DFT results

| formula | symmetry | case | theory | remark | result | measured |
|---|---|---|---|---|---|---|
| Al4Sb3Bi | P-4m2 | - | PBE+D4 | - | Debye temperature from elastic constants 264.6 K | - |
| Mg3Zn2O5 | R-3m | +1.12% shear strain between [1-100] and [11-20] | SevenNet-l3i5+D3(BJ) (machine-learned potential) | - | energy relative to the unstrained structure 0.349 meV per atom; tangential stress 1.044 GPa | - |
| Sc4InN5 | I4/m | - | PET-OMat-S+D3(BJ) (machine-learned potential) | - | compression modulus 200 GPa | - |
| Li2CdSnS4 | I-42m | - | r2SCAN | - | density 3.419 g/cm3; avg. NN distance rNN 2.429 Å; a 5.666 Å; c 11.29 Å; Li-site bond length averaged over the 4 nearest neighbours 2.422 Å | - |
| Co6PdNi | Pm | - | PET-OMat-S (machine-learned potential) | - | volume 11.5 A^3/atom | - |
| Ba2CaZr3O9 | P-3m1 | - | r2SCAN | doubtful | hole eff. mass (directional harmonic avg.) 1.281 m0 | - |
| ilmenite-type manganese metagermanate | R-3 | at 20 GPa | PBEsol | - | largest atomic spin magnetic moment 4.318 μB | MnGeO3 (R-3) at ambient pressure: ordered moment = 4.6 μB (for Mn, 4.2 K, time-of-flight neutron powder diffraction) |
| TaN (tantalum mononitride) | P6_3/mmc | - | r2SCAN | - | DOS within ~0.2 eV of EF 0.208 states/eV per atom | - |
| HgCu2 | P-3m1 | - | PBE | - | volume 15.9 A^3/atom | - |
| In3GaSe4 | P3m1 | - | r2SCAN+D4 | - | electron band mass 0.11 m0 | - |
| GdPtHgAg | F-43m | - | PBEsol+U | - | volume 20.0 A^3/atom | - |
| Hf2TaNbC4 | C2/m | -1.5% biaxial strain in the (001) plane | PET-OMat-S (machine-learned potential) | - | volume 11.6 A^3/atom | - |
| AlBN2 | P-6m2 | at 2 GPa | PBE+D3 | - | electron band mass 0.64 m0 | - |
| Co3Pt2Pd | P4/mmm | -0.8% uniaxial strain along [110] | PBEsol | - | net spin moment 1.10 μB/atom | - |
| Cd7ZnS4Te4 | R3m | - | PET-OMat-S (machine-learned potential) | - | volume 30.2 A^3/atom | - |
| SnGe | P6_3/mmc | - | PBE | - | structural energy difference relative to the R-3m form 86.45 meV per atom | - |
| LiMg2Mn3O8 | R3m | - | PBE+U | - | net spin moment 0.71 μB/atom | - |
| Co4NiAl5 | P4/m | - | PBE | - | DOS within ~0.2 eV of EF 0.551 states/eV per atom; spin polarisation in the vicinity of the Fermi level 28.77 %; largest atomic spin magnetic moment 0.274 μB | - |
| LaYSc2O6 | P4/mmm | - | PBEsol | - | volume 12.8 A^3/atom | - |
| NaAuBr3 | C2/m | - | PW91 | - | heat of formation -0.82 eV atom⁻¹ | - |
| Ti2SiGe | Pmmm | -0.5% biaxial strain in the (001) plane | PBEsol | - | a 3.609 Å; cell length b 3.754 Å; c 4.385 Å; density 5.491 g/cm3; avg. NN distance rNN 2.604 Å; shortest center-to-vertex distance in the Si coordination polyhedron 2.604 Å | - |
| Cu2FeGeSe4 | I-42m | - | HSE06 | - | largest atomic spin magnetic moment 3.504 μB | - |
| Ge2Sb2Te5 (GST-225) | Cm | -2.4% uniaxial strain along [010] | SevenNet-0 (machine-learned potential) | - | energy relative to the unstrained structure 5.850 meV per atom; σ (uniaxial, tension positive) -2.421 GPa | - |
| GaIn2B3Sb6 | P3m1 | - | PBEsol | - | volume 24.3 A^3/atom | - |
| Co2NiCu | Pmm2 | -3.6% biaxial strain in the (001) plane, other dimensions held | PBE | - | net spin moment 0.92 μB/atom | - |
| ZrS (zirconium monosulfide) | P4/nmm | +2% biaxial strain in the (100) plane | PET-MAD-S 1.6 (machine-learned potential) | - | volume 19.2 A^3/atom | unstrained ZrS (P4/nmm): volume = 19.88 Å³/atom (diffraction) |
| CdZn3S3Te | P3m1 | - | Stillinger-Weber (force field) | - | volume 23.3 A^3/atom | - |
| MoAl12 | Im-3 | +2.25% shear strain between [110] and [001] | PBEsol | - | avg. NN distance rNN 2.715 Å; shortest center-to-vertex distance in the Mo coordination polyhedron 2.701 Å; longest Mo–neighbour distance in the first coordination sphere 2.731 Å | - |
| HAuO2 | Pnma | at 10 GPa | PET-OMat-S (machine-learned potential) | - | relative enthalpy ΔH vs. the Pmn21 polymorph -101.2 meV per atom | - |
| IrNi3Si8 | P4/mmm | - | WC | doubtful: it includes the strain energy of another functional's geometry | heat of formation -0.46 eV atom⁻¹ | - |
| RuNiGe2 | P4/mmm | +3% biaxial strain in the (001) plane | PBE | - | strain perpendicular to the (001) plane -3.197 % | - |
| LiGaZr2O6 | P4/mmm | - | PBEsol | - | computed bandgap energy 0.00 eV | - |